Compound, Symmetry, Case, Method, Remark, Calculated band gap [eV], experiment
monoclinic ordered In0.5Al0.5GaAsBi, Pm, shear strain of +1.2% between the [001] and [010] directions, DFT (PBEsol), -, 0.00, -
trigonal LiPdO6Cl, P312, -, RPBE, -, 1.13, -
tetragonal BaYMn2O5, P4/mmm, -2.4% uniaxial deformation along [001], BLYP, not the ground state, 0.00, -
trigonal ordered Mg0.5Zn0.5O, P3m1, ordered P3m1 structure with 17% unlike-atom pairs, HSE06@PBE, -, 3.23, "Mg0.5Zn0.5O (alloy, P63mc): band gap 4.5 eV (film)"
tetragonal ordered Ag2Sb0.5As0.5, P4mm, -3% uniaxial deformation along [100], DFT (PBE), -, 0.00, -
monoclinic ordered Sn0.5Si0.5S2, C2, -, PBE+D3, -, 1.67, -
monoclinic Zr2TiSnS8, C2/c, -, hybrid DFT (HSE06), -, 0.81, -
hexagonal WIrO4, P-6m2, -, DFT (PBE), -, 0.00, -
CaF2, Fm-3m, -, DFT (PBE), -, 7.11, band gap 12.0 eV (fluorite)
rock salt ZnO, -, shear strain of +1.5% between the [110] and [001] directions, HSE06@PBE, -, 2.42, unstrained ZnO (phase not stated): band gap 3.2 eV (probably optical gap)
tetragonal Pb2TiRuO6, I4/m, +0.8% uniaxial deformation along [001], DFT (r2SCAN), -, 0.00, -
monoclinic Hf6ZrN7, C2/m, under biaxial strain of +2.4% in the (001) plane, DFT (PBE), -, 0.00, -
Ruddlesden-Popper Sr2ZrO4, I4/mmm, -, rVV10, -, 3.29, -
Ti5CoSb2, I4/mcm, "+3% biaxial strain in the (100) plane, other dimensions held", r2SCAN+rVV10, -, 0.00, -
orthorhombic ordered Zr0.75Ti0.25O2, Pmm2, -, DFT (r2SCAN), -, 3.01, -
cubic KMnH3, Pm-3m, -, PBE0, -, 4.27, -
tetragonal ordered Rb2K0.5Na0.5AuO, P4/mmm, under biaxial strain of -3% in the (001) plane, LDA (VWN), doubtful: the gap is so narrow that the bands may be crossed or inverted, 0.13, -
tetragonal ordered CuIn0.5Al0.5Te2, I-4, +1.2% uniaxial deformation along [110], DFT (PBEsol), -, 0.53, -
trigonal ordered Na0.5Li0.5Te0.25Se0.75, P3m1, at a pressure of 1.5 GPa, DFT (PBEsol), -, 0.00, -
CdZn2O3, Cmc21, -2% biaxial strain in the (001) plane, HSE06@PBE, -, 1.73, -
B2 LuAu, Pm-3m, under biaxial strain of +3% in the (001) plane, DFT (PBEsol), -, 0.00, "unstrained LuAu (CsCl type, Pm-3m): band gap 0 eV (a metal, no gap)"
trigonal GaAl5P3As3, P3m1, under biaxial strain of +2% in the (0001) plane, PBE0@PBE, -, 2.65, -
monoclinic ordered Ge0.5Si0.5O2, P21, -, HSE06@PBE, -, 6.20, -
Mo4SSe7, Cm, at 4 GPa, GFN1-xTB (tight binding), -, 0.98, -